Simulation summary

PET-OMat-S (machine-learned potential) gives FeCo$_{2}$Pt$_{4}$Ni (space group No. 10) a Hill-averaged shear modulus G$_{H}$ of 108.2 GPa, a Young's modulus E in the Hill approximation of 227.3 GPa, a VRH Poisson's ratio of 0.051, a longitudinal wave velocity of the polycrystalline aggregate of 3.797 km s⁻¹, a v$_{t}$ (polycrystal) of 2.612 km s⁻¹ and a Debye temperature from elastic constants of 357.7 K. When unstrained InNbO4 (P2/c) is measured, the volume is 11.96 Å³/atom (diffraction). PET-MAD-S 1.6 (machine-learned potential) gives indium orthoniobate (InNbO$_{4}$) (space group No. 13) (ε$_{biax}$ = +2% in the (001) plane) a V/N of 12.3 Å³ per atom. MACE-MPA-0 (machine-learned potential) gives SrCu$_{3}$Si$_{4}$O$_{12}$ (space group No. 204) a lowest ω$_{opt}$(Γ) (< 0 if imaginary) of 151.2 cm-1. LDA predicts that CaSn2Cd3O6 (space group P4mm) has a formation energy of -1.47 eV per atom. r2SCAN predicts that CaTlO$_{6}$I (space group No. 149) (at the lattice parameters of BaTlO$_{6}$I) has a single-crystal elastic constant C33 of 46.82 GPa, a single-crystal elastic constant C44 of 4.39 GPa and a VRH Poisson's ratio of 0.412. r2SCAN predicts that CaLa$_{2}$Ag$_{6}$ (space group No. 191) (-1.6% uniaxial deformation along [11$\bar{2}$0]) has a density of states within about 0.2 eV of the Fermi energy of 0.703 states/eV per atom, a strain energy of 0.517 meV per atom and a uniaxial tensile stress (negative in compression) of -0.555 GPa. TM predicts that Ti$_{2}$Sn$_{2}$S$_{5}$Se$_{3}$ (space group No. 156) (at the lattice parameters of Hf$_{2}$Sn$_{2}$S$_{5}$Se$_{3}$) has a computed lowest direct bandgap of 0.440 eV. HSE06 predicts that Sc$_{4}$Li$_{4}$Te$_{7}$Se (space group No. 160) has a computed lowest direct bandgap of 1.314 eV. r2SCAN gives Hf$_{2}$GeSiO$_{8}$ (space group No. 82) (remark: doubtful) a directionally averaged hole effective mass (harmonic mean) of 1.504 m₀. LDA gives Cd$_{4}$AsSe$_{2}$I (space group No. 40) (remark: doubtful: it includes the strain energy of another functional's geometry) a formation energy of -0.39 eV per atom. PBEsol predicts that Ba$_{2}$CdPBi (space group No. 36) (remark: doubtful) has a k at 589 nm of 1.796. PBEsol gives In$_{2}$Tl$_{2}$Al$_{3}$P$_{7}$ (space group No. 160) (remark: doubtful: the gap is so narrow that the bands may be inverted) a directionally averaged hole effective mass (harmonic mean) of 0.090 m₀.